Sc3SnP2 (#194) was studied in optB88-vdW, where its atomic volume equals 20.8 Å3/atom.

HfZrB2 (#123) was studied in r2SCAN meta-GGA, where its atomic volume equals 14.4 Å3/atom.

Ag4Al3 (#107) (+2.4% biaxial strain in the (001) plane) was studied in GGA-PBEsol, where its atomic volume equals 16.5 Å3/atom.

Within SevenNet-0 (machine-learned potential), Mg2In3 (#166) is found to have an atomic volume of 24.9 Å3/atom.

Within MACE-MPA-0 (machine-learned potential), Ge5Si5C4 (#160) (at 4 GPa) is found to have an atomic volume of 14.8 Å3/atom.

Within r2SCAN+D3(BJ), C18H10Te4 (#2) is found to have an atomic volume of 13.0 Å3/atom.

MnCoZn4 (Immm) was studied in HSE06 hybrid DFT, where its atomic volume equals 14.3 Å3/atom.

α-Ga2O3 (R-3c) (+1.2% biaxial strain in the (10-10) plane) was studied in r2SCAN meta-GGA, where its atomic volume equals 9.9 Å3/atom. In the lab, unstrained Ga2O3 (C2/m) shows a volume of 10.44 Å³/atom (273 K, diffraction).